Calculated properties

r2SCAN+rVV10 gives silver bismuth diselenide (AgBiSe₂) (P6₃mc) a formation energy from the elements of -0.32 eV per atom. In the lab, AgBiSe2 (P-3m1) shows a formation enthalpy of -94.1 kJ/mol (298 K, EMF).

r2SCAN meta-GGA gives VCr₂C₂ (Cmcm) a formation energy from the elements of -0.17 eV per atom.

r2SCAN meta-GGA predicts that BeCN₂ (P4̄m2) has a formation energy from the elements of -0.34 eV per atom.

r2SCAN meta-GGA predicts that rock-salt NaBr (Fm-3m) has a formation energy from the elements of -1.81 eV per atom. In experiments on it, the formation enthalpy is -361 kJ/mol (compiled standard enthalpy).